When XeF2 (I4/mmm) is calculated with HSE06+D3 (remark: without LO-TO splitting), the highest-frequency Γ mode without LO–TO splitting is 521 cm^-1.
When Ca6SeSTe4 (C2/m) is calculated with PBEsol (remark: without LO-TO splitting), the highest-frequency Γ mode without LO–TO splitting is 243 cm^-1.
We ran PET-OMat-S (machine-learned potential) on Mo3Nb5 (P4/mmm, no. 123) (under an applied pressure of 4.5 GPa) (remark: without LO-TO splitting) and found that its highest-frequency Γ mode without LO–TO splitting is 256 cm^-1.
When potassium dichloroiodate(I) (R-3m, no. 166) (fixed RbICl2 cell) is calculated with r2SCAN (remark: without LO-TO splitting), the highest-frequency Γ mode without LO–TO splitting is 259 cm^-1.
We ran LDA on NaCdIrH6 (F-43m) (at 5 GPa) (remark: without LO-TO splitting) and found that its highest-frequency Γ mode without LO–TO splitting is 2121 cm^-1.
We ran HSE06 on rhombohedral elemental antimony (ε_biax = +3% in the (10-10) plane, all other strains zero) (remark: without LO-TO splitting) and found that its highest-frequency Γ mode without LO–TO splitting is 166 cm^-1. Measurements on Sb (R-3m) find a highest zone-centre phonon of 150 cm⁻¹ (at room temperature, by Raman spectroscopy, on crystalline antimony of 99.999% purity).
When In2As2STe5 (R3m, no. 160) (fixed Bi2As2STe5 cell) is calculated with rVV10 (remark: without LO-TO splitting), the highest-frequency Γ mode without LO–TO splitting is 202 cm^-1.
We ran PBEsol on PdIrZr6 (I4/mmm, no. 139) (remark: without LO-TO splitting) and found that its highest-frequency Γ mode without LO–TO splitting is 211 cm^-1.